Calculated properties

compound & symmetry & system & functional & remark & result & measured \\
\hline
ordered Cd$_{0.5}$Hg$_{0.5}$S & P$\bar{4}$m2 & uniaxial [110] strain of -1% & PBEsol & - & calculated E$_{g}$^dir 0.162 eV & - \\
MoP & P6$_{3}$/mmc & - & vdW-DF-cx & - & calculated energy band gap 0.00 eV & MoP (P-6m2): band gap = 0 eV (a metal, no gap) \\
AgAlCuPt & Pmmm & - & MACE-MPA-0 (machine-learned potential) & - & lowest q = 0 optical phonon frequency ν$_{opt}$ (minus sign if imaginary) 94.55 cm-1 & - \\
MgO$_{6}$Sn$_{5}$ & P4mm & (001) biaxial strain, ε = -0.8% & PBE0@PBE & - & calculated E$_{g}$^dir 2.610 eV & - \\
D022 Al$_{3}$Ti & I4/mmm & uniaxial [110] strain of -0.8% & PET-OMat-S (machine-learned potential) & - & lowest q = 0 optical phonon frequency ν$_{opt}$ (minus sign if imaginary) 203.0 cm-1 & - \\
BrCdI & P$\bar{4}$m2 & at the lattice parameters of HgBrI & PBE+D3(BJ) & - & polycrystalline shear modulus in the Voigt-Reuss-Hill approximation 5.07 GPa; Hill-averaged Young's modulus 13.60 GPa; C$_{11}$ 30.72 GPa; C$_{12}$ 6.33 GPa; C$_{13}$ 11.73 GPa & - \\
FePtNi6 & Cmcm & +1.5% biaxial strain in the (010) plane & r2SCAN & - & near-Fermi-level density of states (DOS, window half-width ≈ 0.4 eV) 0.883 states/eV per atom; degree of spin polarisation around E$_{F}$ -64.91 %; largest atomic spin magnetic moment 3.177 μ_B & - \\
CuZr & Cm & (010) biaxial strain, ε = -1% & EAM (force field) & doubtful: it relaxed to a cell whose proportions differ from the given one's by over 8% & average volume per atom 18.0 Å3/atom & - \\
Cu$_{2}$Pt & C2/m & (001) biaxial strain, ε = +1% & PBE & - & distance from copper to the furthest atom in its first coordination sphere 2.760 Å; (001) out-of-plane strain -0.915 % & - \\
Al$_{6}$CoCu$_{4}$Ru & P2/m & - & SevenNet-0 (machine-learned potential) & - & average volume per atom 13.8 Å3/atom & - \\
MoN$_{2}$Ta & Pmm2 & at the lattice parameters of TaNbN$_{2}$ & r2SCAN & - & near-Fermi-level density of states (DOS, window half-width ≈ 0.2 eV) 0.403 states/eV per atom; average Fermi velocity 4.264 10⁵ m/s & - \\
Cu$_{5}$NiSn$_{2}$ & Amm2 & at p = 2.5 GPa & LDA & - & DOS at E$_{F}$ 0.378 states/eV per atom & - \\